At the r2SCAN level, Nb2RuCu in I4/mmm (remark: without LO-TO splitting) shows an ω_max(Γ) of 247 cm⁻¹.
Measurements on ZnSe (zincblende, F-43m) at ambient pressure find a highest zone-centre phonon of 207 cm⁻¹ (Raman scattering). According to PBEsol, zinc-blende ZnSe (at 0.5 GPa) (remark: without LO-TO splitting) has an ω_max(Γ) of 214 cm⁻¹.
At the PBEsol level, Mo₂TaCN₂ in #187 (remark: without LO-TO splitting) shows an ω_max(Γ) of 683 cm⁻¹.
As measured, Mg (hcp, P63/mmc) at ambient pressure has a highest zone-centre phonon of 7.23 THz (290 K, Γ3+ mode, from force-constant fit to measured phonon data). At the MEAM (force field) level, hcp Mg in P63/mmc (at 0.5 GPa) (remark: without LO-TO splitting) shows an ω_max(Γ) of 254 cm⁻¹.
According to PBEsol, vacancy-ordered double perovskite Cs₂TeI₆ (+2.4% biaxial strain in the (001) plane) (remark: without LO-TO splitting) has an ω_max(Γ) of 162 cm⁻¹.
Experimentally, unstrained Mg2Si (Fm-3m) has a highest zone-centre phonon of 267 cm⁻¹ (at 300 K). According to PBEsol, Mg₂Si in #225 (+1% biaxial strain in the (110) plane) (remark: without LO-TO splitting) has an ω_max(Γ) of 281 cm⁻¹.
According to SevenNet-0 (machine-learned potential), HfVGe2 in P4/mmm (remark: not the ground state; without LO-TO splitting) has an ω_max(Γ) of 267 cm⁻¹.
According to MACE-MPA-0 (machine-learned potential), NbTaTiC₃ in #107 (remark: without LO-TO splitting) has an ω_max(Γ) of 658 cm⁻¹.